DFT results

- rhombohedral SiGe (R3̄m), (101̄0) in-plane biaxial strain of +2%: HSE06 hybrid DFT theoretical smallest direct gap 0.825 eV
- monoclinic potassium bismuth zirconium oxide (KBiZr₂O₆) (C2/m), (010) in-plane biaxial strain of +0.75%: r2SCAN meta-GGA theoretical smallest direct gap 3.502 eV
- monoclinic Al₂Ga₂PAs₃ (Pm): HSE06@PBE theoretical smallest direct gap 2.067 eV
- ScGaB2N4 (P-42m), +1.6% uniaxial strain along [110]: GW (G₀W₀@PBE) theoretical smallest direct gap 3.694 eV
- hexagonal indium monotelluride (InTe) (P6₃/mmc): DFT-LDA (remark: doubtful: the gap is so narrow that the bands may be crossed or inverted) theoretical smallest direct gap 0.143 eV [experiment: InTe (P63/mmc): band gap = 2.1 eV (film, 1 layer, scanning tunnelling spectroscopy)]
- β-silicon nitride (P6₃/m), (101̄0) in-plane biaxial strain of +2%: HSE06@PBE theoretical smallest direct gap 5.736 eV [experiment: unstrained Si3N4 (Fd-3m): band gap = 4.85 eV (powder, soft X-ray emission and absorption)]
- trigonal Sc₂Ge₂Te₅ (P3̄m1), -3.6% uniaxial deformation along [0001]: rev-vdW-DF2 theoretical smallest direct gap 0.598 eV
- rhombohedral BST50 (BaSrTi₂O₆) (R3m), (0001) in-plane biaxial strain of +1.5%: PBE0 theoretical smallest direct gap 4.377 eV [experiment: BaSrTi2O6 (alloy, Pm-3m): smallest direct gap = 3.96 eV (film, optical transmittance)]
- In2TeSe, sheet, +1.5% biaxial strain in its plane: DFT (PBEsol) theoretical smallest direct gap 1.153 eV
- trigonal Lu₂Ge₂O₅ (P3̄m1): HSE06 hybrid DFT theoretical smallest direct gap 1.639 eV
- orthorhombic indium gallium aluminum phosphide (InGa₂AlP₄) (Amm2), (100) in-plane biaxial strain of -1%: HSE06@PBE theoretical smallest direct gap 2.114 eV
- cubic Ca₃AsSb (Pm3̄m): DFT (PBEsol) theoretical smallest direct gap 0.415 eV